First-principles data

* titanium aluminide (space group #187), (0001) biaxial strain, ε = +1%: PET-OMat-S (machine-learned potential) (remark: without LO-TO splitting) highest zone-center phonon 341 cm⁻¹
* In2YAlN4 (space group P3m1): SevenNet-0 (machine-learned potential) (remark: without LO-TO splitting) highest zone-center phonon 636 cm⁻¹
* HfZr2WCl12 (space group #166): PET-MAD-S 1.6 (machine-learned potential) (remark: without LO-TO splitting) highest zone-center phonon 412 cm⁻¹
* PdNiAl4 (space group P4/mmm): PET-OMat-S (machine-learned potential) (remark: without LO-TO splitting) highest zone-center phonon 351 cm⁻¹
* Fe3Pt3Pd2Ni4 (space group Pmm2): EAM (force field) (remark: without LO-TO splitting) highest zone-center phonon 277 cm⁻¹
* hcp Sc (space group P63/mmc), +2.25% biaxial strain in the (10-10) plane: MACE-MPA-0 (machine-learned potential) (remark: without LO-TO splitting) highest zone-center phonon 208 cm⁻¹; vs measured: unstrained Sc (P63/mmc): highest zone-centre phonon 230.5 cm⁻¹ (inelastic neutron scattering)
* RuPt2Ni (space group #123), -3.6% [110] uniaxial strain, lateral dimensions fixed: PBEsol (remark: without LO-TO splitting) highest zone-center phonon 248 cm⁻¹
* Ba2SrPbO (space group #123), (001) biaxial strain, ε = +2.4%: PBE (remark: without LO-TO splitting) highest zone-center phonon 186 cm⁻¹
* Ag2ZnO4 (space group #141): PBEsol (remark: without LO-TO splitting) highest zone-center phonon 640 cm⁻¹
* Fe2CoPd (space group #123): PBEsol (remark: without LO-TO splitting) highest zone-center phonon 284 cm⁻¹
* MoSTe (space group #160), (0001) biaxial strain, ε = +2.4%: rev-vdW-DF2 (remark: without LO-TO splitting) highest zone-center phonon 387 cm⁻¹
* Ni2AuSn (space group Fm-3m): PBE (remark: without LO-TO splitting) highest zone-center phonon 184 cm⁻¹